DFT results

Na₄Sn (No. 166) / r2SCAN / cell volume per atom 29 Å3/atom
W₃Mo₄ (No. 139) / r2SCAN / cell volume per atom 16 Å3/atom
Zn₃In₂S₆ (No. 146) / r2SCAN+rVV10 / cell volume per atom 22 Å3/atom; vs lab value: Zn3In2S6 (P3m1): volume 22.29 Å³/atom (diffraction)
Sc₄Ge₃O₁₂ (No. 2) / r2SCAN / cell volume per atom 10 Å3/atom